Crystal & Space group & Case & Functional & Remark & Result & measured \\
\hline
TiNbO4 & I-4m2 & (100) surface, 7.9 Å film & CHGNet 0.3.0 (machine-learned potential) & - & E$_{surf}$ 0.43 J/m² & - \\
diamond-cubic Ge & Fd-3m & - & r2SCAN meta-GGA & - & bulk modulus K 72 GPa & bulk modulus = 77 GPa (diamond cubic) \\
rhombohedral Ge$_7$Si$_3$ & R3m & P at the Si position (site 2 of 3), 1 in 12 & DFT (PBE) & - & cell parameter a 4.022 Å; c-axis lattice parameter 49.01 Å; doped-site bond distance d$_{avg}$, averaged over the 4 nearest neighbours 2.468 Å; relative change in volume per atom 0.370 % & - \\
rhombohedral GeCrTe$_3$ & R$\bar{3}$ & 2D sheet, 2 layers & HSE06 hybrid DFT & - & IP 5.31 eV & - \\
hafnium titanium vanadium oxide HfTiV$_2$O$_8$ & - & 2D sheet & RPBE & - & calculated band gap 0.00 eV & - \\
(100) tetragonal WGeSi surface & I4mm & 8.2 Å film & DFT (PBE) & - & work function Φ 4.83 eV & - \\
orthorhombic niobium tungsten selenide NbW$_3$Se$_8$ & Pmm2 & - & r²SCAN+D3(BJ) & - & cell parameter a 3.339 Å; length of lattice vector b 12.94 Å; c-axis lattice parameter 5.786 Å & - \\
rhombohedral yttrium indium oxide YInO$_3$ & R32 & neutral Y vacancy defect, 30-atom cell, from the pure elements & MACE-MPA-0+D3(BJ) (machine-learned potential) & - & ΔE$_f$ 12.97 eV & - \\
monoclinic gallium aluminum nitride GaAl$_3$N$_4$ & Cm & - & DFT (PBE) & - & separation of the closest pair of atoms 1.893 Å & - \\
HfSSe & P-3m1 & sheet, 3 layers & PBE0@PBE & - & calculated minimum direct energy gap 3.184 eV & - \\
cubic manganese sulfide MnS & Fm$\bar{3}$m & - & HSE06 hybrid DFT & not the ground state & maximum local spin moment 4.486 μB & ordered moment = 4.54 μB (for Mn, at 4.2 K, by neutron diffraction) \\
monoclinic PbCd$_2$SeTe$_2$ & Cm & neutral Cd vacancy defect (site 4 of 4), 36-atom cell, from the pure elements & r2SCAN meta-GGA & - & ΔE$_f$ 2.43 eV & - \\
orthorhombic Sb$_2$Se$_3$ & Pnma & 2D sheet, 1 layer & HSE06@PBE & - & calculated band gap 1.33 eV & bulk Sb2Se3 (Pnma): band gap = 1.15 eV \\
monoclinic SnGeSeTe & Pm & 2D sheet, 1 layer & r²SCAN+rVV10 & doubtful & IP 4.84 eV & - \\
rhombohedral InAlCTe & R3m & - & MACE-MPA-0 (machine-learned potential) & doubtful: it relaxed to a cell whose proportions differ from the given one's by over 8% & G$_H$ 18.65 GPa; Young's modulus (Voigt–Reuss–Hill average) 50.90 GPa; stiffness matrix element C11 98.26 GPa; stiffness matrix element C12 38.07 GPa; stiffness matrix element C13 53.19 GPa; stiffness matrix element C33 80.13 GPa & - \\
(110) theta-Al$_2$O$_3$ surface & C2/m & 8.6 Å film & DFT (PBE) & - & IP 6.42 eV & - \\
orthorhombic barium lead zirconium oxide BaPbZr$_2$O$_6$ & Amm2 & neutral O vacancy defect (6-fold site), 30-atom cell & HSE06@PBE & doubtful & calculated highest occupied to lowest unoccupied eigenvalue gap 0.145 eV & - \\
monoclinic aluminum gallium chloride AlGaCl$_6$ & C2 & 2D sheet, 2 layers & PBE+D3(BJ) & doubtful & conduction-band effective mass 1.21 m₀ & - \\
C & Fd-3m & (111) surface, 10.3 Å film, hydrogen-capped & AM05 & doubtful: it includes the strain energy of another functional's geometry & surface formation energy with respect to the bulk and H$_2$ molecules -0.772 J/m² & - \\
layered LiCoO2 & R-3m, rhombohedral & (11-20) slab, 5.7 Å thick & CHGNet 0.3.0 (machine-learned potential) & - & E$_{surf}$ 0.79 J/m² & - \\
cristobalite-type BAsO4 & I-4 & (100) surface, 6.9 Å film & PBE+D3 & - & calculated band gap 3.32 eV & - \\
tetragonal zinc selenide ZnSe & I$\bar{4}$m2 & I at the Se position, under -1% of biaxial strain in the (001) plane, 1 in 16 & DFT (PBE) & - & substitutional energy 1.84 eV & - \\
rhombohedral intermetallic LiMg$_2$Pt & R$\bar{3}$m & Au at the Li position, under +2% of biaxial strain in the (111) plane, 1 in 8 & DFT (PBE) & - & cell parameter a 4.633 Å; c-axis lattice parameter 11.04 Å; doped-site bond distance d$_{avg}$, averaged over the 8 nearest neighbours 2.797 Å; relative change in volume per atom 0.119 % & - \\
rock-salt CdS & - & P at the S position, 1 in 16 & DFT (PBEsol) & - & substitutional energy 2.07 eV & - \\